DFT-PBEsol run on alpha-TeO2 in P41212, +2% uniaxial strain along [001] finished: volume = 14.6 A^3/atom [experiment: unstrained TeO2 (P41212): volume 14.66 Å³/atom (diffraction)]
PET-MAD-S 1.6 (machine-learned potential) run on BaPdP2 in Cmcm, orthorhombic finished: heat of formation = -0.89 eV per atom
DFT-HSE06 run on Mg8S5Se2Te in P3m1 finished: crystallographic density Dx = 2.687 g/cm³, nearest-neighbor distance averaged over all atoms = 2.489 Å, a-axis length = 4.117 Å, unit cell dimension c = 26.96 Å, Mg-site bond length averaged over the 4 nearest neighbours = 2.527 Å
DFT-r2SCAN run on CdPd5Zn2 in I4/mmm, tetragonal (remark: doubtful) finished: density of electronic states g(E) within roughly 0.2 eV on either side of the Fermi level = 0.310 states/eV per atom
r²SCAN+SOC run on Hf3VMoC5 in Cm, monoclinic finished: density of electronic states g(E) within roughly 0.2 eV on either side of the Fermi level = 0.303 states/eV per atom
DFT-HSE06 run on Y8C2BiSb3 in Amm2, orthorhombic finished: density of electronic states g(E) within roughly 0.4 eV on either side of the Fermi level = 0.625 states/eV per atom
optPBE-vdW run on FeCo2Pt3 in Cm, monoclinic (remark: doubtful: it includes the strain energy of another functional's geometry) finished: heat of formation = -0.01 eV per atom
DFT-r2SCAN run on TaPd2 in Immm, orthorhombic finished: a-axis length = 2.876 Å, lattice constant b = 3.839 Å, unit cell dimension c = 8.443 Å, crystallographic density Dx = 14.03 g/cm³, nearest-neighbor distance averaged over all atoms = 2.774 Å [experiment: a = 2.896, b = 3.79, c = 8.397 Å (diffraction, on the paper's own axes)]
MS0 run on V2Pt3S4Se6 in P3m1, trigonal finished: total magnetic moment per atom = 0.16 μ_B/atom
LDA+SOC run on MgPtPd2 in P4/mmm, tetragonal finished: density of electronic states g(E) within roughly 0.2 eV on either side of the Fermi level = 0.998 states/eV per atom, average electron speed at the Fermi level = 3.439 10⁵ m/s
DFT-PBEsol run on Ta5VPtSb in Pmm2, orthorhombic finished: total magnetic moment per atom = 0.14 μ_B/atom
SG4 run on Mg2Be4Se3Te3 in P3m1, trigonal finished: volume = 22.4 A^3/atom
OFR2 run on USn in R-3m, rhombohedral finished: heat of formation = 0.08 eV per atom
DFT-PBEsol run on Ga3Al2N4Sb in Cm finished: volume = 13.3 A^3/atom
DFT-HSE06 run on Nb2Ru3Sn2 in R3m, rhombohedral, +1.5% shear strain between [1-100] and [11-20] finished: computed smallest valence-to-conduction band gap at the same k-point = 1.376 eV, E_strained − E_unstrained = 0.318 meV per atom, τ_shear = 1.589 GPa
vdW-DF3-opt1 run on Mo2Co2Al in Immm, orthorhombic finished: volume = 13.2 A^3/atom
DFT-PBEsol run on rhombohedral LiNbO3 in R3c, rhombohedral finished: volume = 10.5 A^3/atom [experiment: volume 10.63 Å³/atom (293 K, diffraction)]
DFT-r2SCAN run on RhNiCu3Al5 in P4mm, tetragonal finished: crystallographic density Dx = 6.344 g/cm³, nearest-neighbor distance averaged over all atoms = 2.538 Å, a-axis length = 2.972 Å, unit cell dimension c = 14.44 Å, Rh-site bond length averaged over the 14 nearest neighbours = 2.732 Å
DFT-PBEsol run on FeCoSi in P6_3/mmc, hexagonal finished: total magnetic moment per atom = 0.72 μ_B/atom
DFT-PBEsol run on MnFePtNi9 in P4mm, tetragonal finished: a-axis length = 3.537 Å, unit cell dimension c = 10.59 Å, crystallographic density Dx = 10.45 g/cm³, nearest-neighbor distance averaged over all atoms = 2.470 Å
MACE-MPA-0 (machine-learned potential) run on MoP2 in C2/m, monoclinic finished: heat of formation = -0.47 eV per atom
DFT-HSE06 run on ScHfIrCo in F-43m, cubic finished: computed E_gap = 0.00 eV
DFT-HSE06 run on Au2ZnGa3 in P4_2/mcm, tetragonal finished: computed E_gap = 0.00 eV
WC run on In7GaAs4Bi4 in Pm, monoclinic, +1% uniaxial strain along [010] finished: computed E_gap = 0.00 eV
WC run on ZrRuCoGa in P-42m (remark: doubtful) finished: maximum local spin moment = 0.263 Bohr magnetons
DFT-r2SCAN run on NaLiB2C2 in P-6m2, +3% uniaxial strain along [0001] finished: uniaxial tensile stress (negative in compression) = 6.135 GPa
GAM run on ZrNbMn4 in F-43m, cubic, spins up-up-down-down (remark: doubtful) finished: energy relative to the solution from a ferromagnetic initial guess = -129.9 meV per Mn atom
DFT-PBEsol run on Cu2O in Imma, +1% biaxial strain in the (010) plane, other dimensions held finished: density of electronic states g(E) within roughly 0.2 eV on either side of the Fermi level = 0.148 states/eV per atom, E_strained − E_unstrained = 0.463 meV per atom, average in-plane stress (tensile positive) = 0.930 GPa
DFT-HSE06 run on Ta5Mn4Ni in P4/mmm, +3% biaxial strain in the (001) plane finished: E_strained − E_unstrained = 34.65 meV per atom, average in-plane stress (tensile positive) = 12.75 GPa
SevenNet-l3i5 (machine-learned potential) run on ScMnSi in P4/nmm, tetragonal finished: modulus of rigidity (Hill average) = 28.23 GPa, Young's modulus (Voigt–Reuss–Hill average) = 77.94 GPa, stiffness matrix element C11 = 111.1 GPa, stiffness matrix element C12 = 100.9 GPa, stiffness matrix element C13 = 94.42 GPa, stiffness matrix element C33 = 207.1 GPa
PET-OMat-S (machine-learned potential) run on Co2Cu3NiAl6 in Pm, +4.5% uniaxial strain along [001], other dimensions held finished: E_strained − E_unstrained = 17.80 meV per atom, uniaxial tensile stress (negative in compression) = 9.507 GPa
DFT-PBEsol run on La3Se2S in Immm finished: volume = 26.3 A^3/atom